When KBrCl2 [R-3m] (+1.5% shear strain between [1-100] and [0001]) is calculated with vdW-DF2 (remark: doubtful: it relaxed to a cell whose proportions differ from the given one's by over 8%), the calculated smallest direct gap is 1.941 eV.
When β-beryllium oxide is calculated with LMBJ, the calculated smallest direct gap is 9.523 eV. Experiment gives BeO (P63mc) a band gap of 10.5 eV (300 K, average over anisotropy).
When ilmenite-type magnesium metasilicate is calculated with TASK, the calculated smallest direct gap is 8.917 eV. As measured, MgSiO3 (enstatite, Pbca) has a band gap of 8.8 eV (300 K, normal-incidence specular reflectance).
We ran hybrid DFT (HSE06) on Na2LiRhH6 [P-3m1, No. 164] and found that its calculated smallest direct gap is 4.238 eV and its hole effective mass (harmonic mean over directions) is 1.064 m₀.
We ran hybrid DFT (HSE06) on ordered Sr0.5Ca0.5S [P4/mmm, No. 123] (biaxially strained by -1.5% in the (001) plane) and found that its calculated smallest direct gap is 3.345 eV.
We ran DSH on ordered Sc0.875Ga0.125N [Cmmm, No. 65] and found that its calculated smallest direct gap is 1.543 eV.
We ran DFT (LDA) on Tl4Au4Se2TeS [Imm2, No. 44] and found that its calculated smallest direct gap is 0.412 eV.
We ran mBJ on AgZn2AlS4 [I-42m] (on the lattice of NaZn2AlS4) and found that its calculated smallest direct gap is 3.057 eV.
We ran HISS on KAg2SbSe4 [I-42m, No. 121] (biaxially strained by +0.5% in the (100) plane) and found that its calculated smallest direct gap is 2.261 eV, its E_strain is 0.121 meV atom⁻¹ and its mean in-plane stress (negative in compression) is 0.110 GPa.
We ran HISS on MgHg4S4Se [R3m, No. 160] (biaxially strained by -1.6% in the (0001) plane) and found that its calculated smallest direct gap is 1.210 eV, its E_strain is 4.376 meV atom⁻¹ and its mean in-plane stress (negative in compression) is -1.716 GPa.
When LiCuSc2Te4 [I-42m, No. 121] is calculated with hybrid DFT (HSE06), the calculated smallest direct gap is 2.267 eV.
When AlB2P2As [I-4m2] (+3% biaxial strain in the (100) plane) is calculated with revM11, the calculated smallest direct gap is 6.137 eV.
When GaAl5PAs5 [P3m1, No. 156] (biaxially strained by +2.4% in the (0001) plane) is calculated with hybrid DFT (HSE06), the calculated smallest direct gap is 1.792 eV.
We ran hybrid DFT (HSE06) on wurtzite-kesterite silver zinc tin sulfide (biaxially strained by -0.75% in the (001) plane) and found that its calculated smallest direct gap is 1.839 eV, its E_strain is 0.669 meV atom⁻¹ and its mean in-plane stress (negative in compression) is -0.608 GPa.
We ran r²SCAN+rVV10 on MgSbSe2I [C2/m, No. 12] (uniaxial strain ∥ [100]: +1.6%, transverse dimensions constant) and found that its calculated smallest direct gap is 1.532 eV.
When Cu2HgBr2I2 [P1, No. 1] is calculated with GW (G0W0@r²SCAN), the calculated smallest direct gap is 1.374 eV.
We ran DD-PBE0 on AuAgCl6 [R-3, No. 148] (remark: doubtful: the step to a band edge, which was taken from another method's bands, may not hold here) and found that its calculated smallest direct gap is 1.342 eV.
We ran GW (G0W0@HSE06) on SrHgAsH [P3m1] and found that its calculated smallest direct gap is 1.012 eV.
We ran DD-r²SCANH on zircon-type lutetium orthovanadate (uniaxial strain ∥ [001]: +2.4%, transverse dimensions constant) and found that its calculated smallest direct gap is 5.375 eV. When unstrained LuVO4 (I41/amd) is measured, the band gap is 3.87 eV (luminescence excitation spectra).
When SrBr2 [P42/mnm] (on the lattice of CaBr2) is calculated with DFT (r2SCAN), the calculated smallest direct gap is 5.380 eV.
We ran HISS on cadmium gallium selenide [P-42m, No. 111] and found that its calculated smallest direct gap is 2.423 eV. Experiment gives CdGa2Se4 (I-4) a smallest direct gap of 2.43 eV (optical absorption).
We ran hybrid DFT (HSE06) on WO3 [Pm-3m] (+2.4% biaxial strain in the (111) plane) and found that its calculated smallest direct gap is 2.624 eV, its E_strain is 16.16 meV atom⁻¹ and its mean in-plane stress (negative in compression) is 7.933 GPa. Experimentally, unstrained WO3 (P21/c) has a smallest direct gap of 3.5 eV (direct optical gap, photoelectrochemical).
When InAlSTe [Pm, No. 6] (biaxially strained by -1% in the (001) plane) is calculated with r²SCAN0, the calculated smallest direct gap is 2.803 eV.
When PbZn4Te2Se3 [Cm, No. 8] is calculated with DFT (r2SCAN), the calculated smallest direct gap is 1.955 eV.
We ran hybrid DFT (HSE06) on GeSiCSn [Cc, No. 9] (at a pressure of 5 GPa) and found that its calculated smallest direct gap is 0.430 eV.
When Lu2TaNbSe8 [C2] is calculated with hybrid DFT (HSE06), the calculated smallest direct gap is 0.742 eV.
When Y2Ga3N5 [Imm2, No. 44] is calculated with hybrid DFT (HSE06), the calculated smallest direct gap is 1.994 eV and the hole effective mass (harmonic mean over directions) is 0.842 m₀.
When Al3AsSb2 [P3m1, No. 156] is calculated with Hartree-Fock, the calculated smallest direct gap is 6.280 eV.
When Ga2AlP2As [I-4m2, No. 119] (biaxially strained by -1.5% in the (001) plane) is calculated with DD-RSH-CAM, the calculated smallest direct gap is 2.384 eV.
We ran r²SCANh on ordered MgP0.5As1.5 [Cmc2_1, No. 36] and found that its calculated smallest direct gap is 1.642 eV.
We ran hybrid DFT (HSE06) on BeCd4SSe4 [R3m, No. 160] and found that its calculated smallest direct gap is 1.771 eV, its hole effective mass (harmonic mean over directions) is 0.354 m₀, its Voigt–Reuss–Hill shear modulus is 17.39 GPa, its VRH Young's modulus is 47.19 GPa, its single-crystal elastic constant C11 is 75.15 GPa and its single-crystal elastic constant C12 is 42.65 GPa.
We ran DFT (r2SCAN) on Mg2CdZn3Te6 [P3m1, No. 156] and found that its calculated smallest direct gap is 1.686 eV.